First-principles data

CoBr2, sheet, +2.4% uniaxial strain along a shortest lattice vector by GGA-PBEsol -> net magnetization 1.00 Bohr magnetons per atom
monoclinic BaBiO$_{3}$ (C2/m), +3% equibiaxial strain in (100), other strain components zero by PBE+D3(BJ) -> electronic DOS in a window of about ±0.2 eV centered on the Fermi energy 0.051 states/eV per atom, strain energy 23.01 meV per atom, average in-plane normal stress (+ tensile, − compressive) 6.621 GPa
ZnSnO2 (P4mm), on the lattice of CdSnO2 by HSE06@PBE -> calculated band-gap energy 2.07 eV
TlSbVO$_{4}$ (P4$_{3}$22) by PBE+U -> net magnetization 0.00 Bohr magnetons per atom
ordered Zr$_{0.5}$Hf$_{0.5}$O$_{2}$ (P2$_{1}$/m) by GGA-PBEsol -> density 8.036 g/cm^3, nearest-neighbor distance averaged over all atoms 2.063 angstrom, lattice parameter along the a axis 5.783 angstrom, lattice parameter b 3.445 angstrom, c-axis lattice parameter 7.355 angstrom, β (conventional cell) 109.7 degrees
Ga$_{2}$AlP$_{3}$ (I-4m2) by GGA-PBE -> average volume per atom 21.2 Å³/atom
Pb2FeNbO6 (P4/mmm), -1.6% biaxial strain in the (001) plane by GGA-PBEsol -> calculated band-gap energy 0.00 eV [experimental value: unstrained PbFe0.5Nb0.5O3 (perovskite, Cm): band gap = 2.67 eV (ceramic)]
Pb2HgB2O6 (R-3m) by GGA-PBE -> average volume per atom 13.9 Å³/atom
ordered In$_{0.625}$Ga$_{0.375}$S (P3m1) by r²SCAN+D3(BJ) -> effective mass of electrons 0.22 m0
BaGeF$_{6}$ (R-3m), +1.6% (0001) biaxial strain by GGA-PBE (remark: without LO-TO splitting) -> highest phonon wavenumber at q = 0 (without LO–TO splitting) 588 cm⁻¹
Ge$_{2}$ZrSnO$_{6}$ (P4/mmm) by DFT-LDA -> softest optical mode frequency at q = 0 (negative if unstable) -269.9 cm⁻¹, average electronic part of the relative permittivity 7.903
SnZrSiO$_{6}$ (P2) by SevenNet-l3i5 (machine-learned potential) -> formation energy -2.38 eV atom⁻¹
W$_{3}$MoGe$_{2}$Si$_{6}$ (C2/m) by r2SCAN meta-GGA -> lattice parameter along the a axis 8.534 angstrom, lattice parameter b 3.239 angstrom, c-axis lattice parameter 12.53 angstrom, density 9.623 g/cm^3, nearest-neighbor distance averaged over all atoms 2.603 angstrom, β (conventional cell) 106.8 degrees
wurtzite InN (P63mc) by GGA-PBEsol -> formation energy -0.15 eV atom⁻¹ [experimental value: formation enthalpy = -4.2 kcal/mol, or -0.0911 eV/atom (298 K)]
Mo$_{3}$TlTe$_{3}$ (P6$_{3}$/m), -1.5% equibiaxial strain in (10-10), other strain components zero by GGA-PBEsol -> calculated band-gap energy 0.00 eV
CaCo$_{2}$O$_{4}$ (Pmmn) by HSE03 -> calculated band-gap energy 3.79 eV